First-principles data

Calculations on Ba5SrMg6 (space group Immm) with DFT (r2SCAN) yield a V/N of 41.1 Å³/atom.
Calculations on CHCuN7 (space group #19) with r²SCAN+rVV10 yield a V/N of 11.8 Å³/atom. In the lab, CHCuN7 (P212121) shows a volume of 12.15 Å³/atom (173 K, diffraction).
With r²SCAN+rVV10, we obtain for C15H11NO (space group #2) a V/N of 9.1 Å³/atom.
Calculations on Hf3ZrNi2 (space group #42) with DFT (r2SCAN) yield a V/N of 17.9 Å³/atom.
With r²SCAN+rVV10, we obtain for BaSn6Bi2 (space group #12) a V/N of 31.4 Å³/atom.
Calculations on RbK2SnSb3 (space group #8) with r²SCAN+rVV10 yield a V/N of 38.3 Å³/atom.
With DFT (r2SCAN), we obtain for RbKSeO3 (space group #164) a V/N of 19.8 Å³/atom.
Calculations on LiCuMn2O6 (space group Cm) with r²SCAN+U yield a V/N of 12.1 Å³/atom.
Calculations on La3Ni2 (space group #167) with DFT (r2SCAN) yield a V/N of 27.2 Å³/atom.
With DFT (r2SCAN), we obtain for LaRhTiO6 (space group #5) a V/N of 12.9 Å³/atom.
Calculations on ZnC (space group #164) with r²SCAN+rVV10 yield a V/N of 12.7 Å³/atom.
With DFT (r2SCAN), we obtain for Hf2TiPtN (space group #123) a V/N of 15.6 Å³/atom.
With DFT (r2SCAN), we obtain for NaLi3Pa2S6 (space group C2/m) a V/N of 20.8 Å³/atom.
With DFT (r2SCAN), we obtain for Sr2Ag2In3 (space group C2/m) a V/N of 27.0 Å³/atom.
With r²SCAN+rVV10, we obtain for Y5GaBi2 (space group #62) a V/N of 28.2 Å³/atom.
With DFT (r2SCAN), we obtain for La2Ni2Ag (space group #65) a V/N of 22.0 Å³/atom.
Calculations on Ni14CuSn (space group #38) with DFT (r2SCAN) yield a V/N of 11.2 Å³/atom.
With r²SCAN+rVV10, we obtain for AgPuTeSe (space group C2/m) a V/N of 27.5 Å³/atom.
With r²SCAN+U, we obtain for CuMgSi4O10 (space group #130) a V/N of 11.8 Å³/atom.
Calculations on Rb2Yb2SbAs (space group P4mm) with r²SCAN+rVV10 yield a V/N of 36.5 Å³/atom.
Calculations on SrNi5Sn3 (space group #63) with DFT (r2SCAN) yield a V/N of 17.9 Å³/atom.
Calculations on Ca2Rh2In3Sn (space group #8) with DFT (r2SCAN) yield a V/N of 22.2 Å³/atom.
Calculations on Cs2VBr4Cl2 (space group Fmmm) with r²SCAN+U+rVV10 yield a V/N of 31.7 Å³/atom.
With DFT (r2SCAN), we obtain for Ca2Pd5Ga2Al (space group #127) a V/N of 17.4 Å³/atom.
Calculations on Ca4SnP (space group #123) with DFT (r2SCAN) yield a V/N of 30.9 Å³/atom.
With r²SCAN+U, we obtain for LuFe2O4 (space group #12) a V/N of 12.3 Å³/atom. In experiments on LuFe2O4 (R-3m), the volume is 12.34 Å³/atom (diffraction).
Calculations on Ni2Ta9Se6 (space group #189) with DFT (r2SCAN) yield a V/N of 19.0 Å³/atom.
With r²SCAN+rVV10, we obtain for Ba4GeP4 (space group #137) a V/N of 31.2 Å³/atom.
Calculations on TaW2Fe9 (space group R-3m) with DFT (r2SCAN) yield a V/N of 12.9 Å³/atom.
With r²SCAN+rVV10, we obtain for RhGeTe4 (space group C2/m) a V/N of 25.5 Å³/atom.
Calculations on Hf3VRu2 (space group #123) with DFT (r2SCAN) yield a V/N of 17.4 Å³/atom.
Calculations on Y3Ag2 (space group #123) with DFT (r2SCAN) yield a V/N of 25.9 Å³/atom.